Calculated properties

## InGaS3 in R3c, -1.5% biaxial strain in the (0001) plane
PBEsol results
computed smallest direct gap: 0.575 eV
experiment: unstrained InGaS3 (P61): band gap 2.73 eV (imaging spectroscopic ellipsometry)

## cubic barium zirconate in No. 221
GW (G₀W₀@PBE) results
computed smallest direct gap: 4.891 eV
experiment: smallest direct gap 5.3 eV (cubic perovskite, Gamma-Gamma)

## Mg$_3$ZnCd$_2$S$_3$Se$_3$ in No. 8, +3% uniaxial strain along [010]
GLLB-SC results
computed smallest direct gap: 3.045 eV

## ordered Sn$_{0.25}$Ge$_{0.125}$Si$_{0.625}$ in No. 8
HSE06 results
remark: doubtful: the step to a band edge, which was taken from another method's bands, may not hold here
computed smallest direct gap: 0.226 eV